compound  space group  system  observed  theory  remark  result
BaIn6Ga2  P4/mmm  -  -  HSE06  doubtful  density of states within about 0.4 eV of the Fermi level 0.393 states/eV per atom
Sc2NiAs  Amm2  -  -  MACE-MPA-0 (machine-learned potential)  without LO-TO splitting  top optical phonon 214 cm⁻¹
CrMn3Ni2  Amm2  -  -  BEEF-vdW  -  density of states within about 0.4 eV of the Fermi level 1.328 states/eV per atom
PdSe  P42/mmc  (101) surface, 9.5 Å film  -  r2SCAN+SOC  -  ionization potential 5.35 eV
Nb2Te3  P2_1/m  V_Te (q = 0) defect (3-fold site), 30-atom simulation cell  -  PBEsol  doubtful: it relaxed to a cell whose proportions differ from the given one's by over 8%  density of states within about 0.4 eV of the Fermi level 0.564 states/eV per atom
Y2BiTe  R-3m  -  -  HISS  -  density of states within about 0.4 eV of the Fermi level 0.364 states/eV per atom
TaNb2Al  P4/mmm  -  -  PBEsol  -  volume 17.1 Å³ per atom
Au2ZnAt4  P-42m  Ag substituting for Zn, 1 in 4  -  r2SCAN+D4  -  calculated widest gap near the Fermi level 0.538 eV; calculated gap between filled and empty levels 0.000 eV
ZrNb3N4  P-6m2  B_N defect (next to 6 Nb), substitution level 1/16  -  BEEF-vdW  doubtful: it includes the strain energy of another functional's geometry  substitution energy 1.42 eV
Sr3Sn12P2Se13  P1  well-separated dopants  -  vdW-DF3-opt1  doubtful: the reference from which the result counts may be unsound  interaction energy of the pair (negative for attraction) 0.000 eV
SrPbTe2  P-31m  -  -  N12  -  energy of mixing from SrTe and PbTe in the P63/mmc structure -0.199 meV/atom
Rb2NaYCl6  Fm-3m  -  -  SevenNet-0 (machine-learned potential)  -  longitudinal speed of sound in a polycrystal 3.390 km/s; transverse speed of sound in a polycrystal 1.816 km/s; elastic Debye temperature 191.2 K
Au6Ag2Ge(010) slab  Cmmm  film thickness 21.1 Å  -  HISS  -  work function 4.88 eV
HfTaSi2C4(11-20) slab  P3m1  film thickness 6.5 Å  -  r2SCAN  -  ionization potential 3.98 eV
Pd3NiSi4  Pm  V_Pd (q = 0) defect (site 2 of 3), 32-atom simulation cell  -  r2SCAN  -  mean outward shift of the defect site's first shell of neighbours -0.071 Å; largest shift of a host atom 0.178 Å
CsCl-type osmium monosilicide  -  -  -  rMS-RPBEl  -  density of states within about 0.4 eV of the Fermi level 0.143 states/eV per atom
Heusler TiPd2Sn  -  -  -  r2SCAN+D3(BJ)  -  calculated band gap 0.00 eV
Ti5Ge2Si  Fmmm  Bi_Si defect, substitution level 1/4  -  HSE06  -  substitution energy 0.86 eV
AgZnCdGaTe4  Pm  -  -  HSE06  -  energy of formation -0.43 eV per atom
Sc4C2SbP  P-6m2  neutral Sb interstitial, 32-atom cell  -  HSE06  -  density of states within about 0.4 eV of the Fermi level 0.159 states/eV per atom
GaAl3N4  Cc  -  Al0.75Ga0.25N (alloy, wurtzite, P63mc): band gap 5.25 eV (film, 300 K, deep-UV photoluminescence)  DD-RSH-CAM  -  calculated widest gap near the Fermi level 5.410 eV; calculated gap between filled and empty levels 5.410 eV
PtAu5Cu6  Immm  (001) surface, 5.9 Å film  -  r2SCAN  -  density of states within about 0.2 eV of the Fermi level 0.291 states/eV per atom
HfSb2  P4/nmm  Zr substituting for Hf, 1 in 8  -  MS-B86bl  -  density of states within about 0.4 eV of the Fermi level 0.343 states/eV per atom
In3N2P  R3  Ge_In defect (site 3 of 4), substitution level 1/12  -  HSE06  -  calculated gap between filled and empty levels 0.000 eV
cinnabar-type mercuric selenide  -  Mn_Hg defect, substitution level 1/12  -  r2SCAN+rVV10  -  net spin moment of the cell 5 μB; largest spin moment on one atom 4.439 μB
Al5Sb3Se3  Pmm2  -  -  PBEsol  -  energy of formation -0.39 eV per atom
orthorhombic gadolinium chromite(001) slab  -  film thickness 10.5 Å  -  r2SCAN  not the ground state  ionization potential 4.47 eV
MnCrAlO4  Imma  -  -  PBEsol  -  largest spin moment on one atom 3.969 μB
BiTe2Br4  P-1  freestanding sheet, layer count 1  -  r2SCAN+rVV10  -  electron affinity 5.79 eV
SrPtGa3  Cmcm  (100) surface, 9.4 Å film  -  r2SCAN+SOC  -  work function 3.87 eV
UCrO4  P21/c  (001) surface, 10.7 Å film  -  PBEsol+U  doubtful: it includes the strain energy of another functional's geometry  surface energy 1.20 J/m²
Au2In6Sn  P-3m1  V_Sn (q = 0) defect, 36-atom simulation cell, with respect to the elemental phases  -  r2SCAN  doubtful  defect formation energy 0.57 eV